Computed values

orthorhombic YScIn₂N₄ in Fmmm was studied in GGA-PBE, where its hole conductivity effective mass (directional harmonic mean) equals 0.493 mₑ and its energy relative to the Pmm2 ordering with 46% unlike pairs equals 8.402 meV per atom.
orthorhombic Ge₇Si in Amm2 (+6.75% shear strain between [001] and [100]) was studied in r2SCAN meta-GGA (remark: without LO-TO splitting), where its ω_max(Γ) equals 404 cm⁻¹.
Within rev-vdW-DF2, alpha-germanium monoselenide (-2.4% biaxial strain in the (100) plane) is found to have a lattice parameter a of 11.09 Å, a b of 3.798 Å, a unit-cell edge length c of 4.276 Å, a D_calc of 5.593 g/cc, an average nearest-neighbor distance of 2.588 Å and an out-of-plane strain normal to (100) of 0.773 %. When GeSe (Pnma) is measured, a = 10.82, b = 3.85, c = 4.4 Å (diffraction, on the paper's own axes). When unstrained GeSe (Pnma) is measured, the density is 5.6 g/cm³.
Within r2SCAN meta-GGA, L12 PtNi₃ (on the lattice of PtCu3) is found to have a magnetization M of 0.7 Bohr magnetons per atom. Measurements on unstrained PtNi3 (Cu3Au type (L1_2), ordered, Pm-3m) find a saturation moment per atom of 0.38 μB (annealed, ordered; extrapolated to 0 K).
trigonal Re₂SeTe₃ in P3m1 was studied in revPBE, where its mean density of states in a window of roughly ±0.2 eV centred on EF equals 0.724 states/eV per atom, its spin polarization ratio near the Fermi energy equals 34.97 % and its maximum atom-resolved spin moment equals 0.780 Bohr magnetons.
A free-standing 2D crystal of ZrSnSe₂Te₂ was studied in GGA-PBE, where its average nearest-neighbor distance equals 2.770 Å, its thickness t measured between outermost atomic centres equals 3.446 Å, its lattice parameter a equals 3.892 Å, its b equals 7.061 Å and its average distance from the Zr site to its 6 nearest neighbors equals 2.820 Å.
rock-salt titanium monocarbide (+3% biaxial strain in the (111) plane) was studied in GGA-PBEsol, where its lattice parameter a equals 4.355 Å, its D_calc equals 4.822 g/cc, its average nearest-neighbor distance equals 2.178 Å, its shortest Ti–X distance (X in the first shell) equals 2.178 Å, its maximum distance from Ti to its first-shell neighbors equals 2.178 Å and its out-of-plane strain normal to (111) equals -1.849 %. In experiments on unstrained TiC (Fm-3m), the density is 4.9 g/cm³ (whisker). In experiments on unstrained TiC (NaCl type, Fm-3m), a = 4.332 Å.
Within rSCAN, hexagonal YGa₂ in P6/mmm is found to have an atomic volume of 21 A^3/atom. In the lab, it shows a volume of 21.10 Å³/atom (diffraction).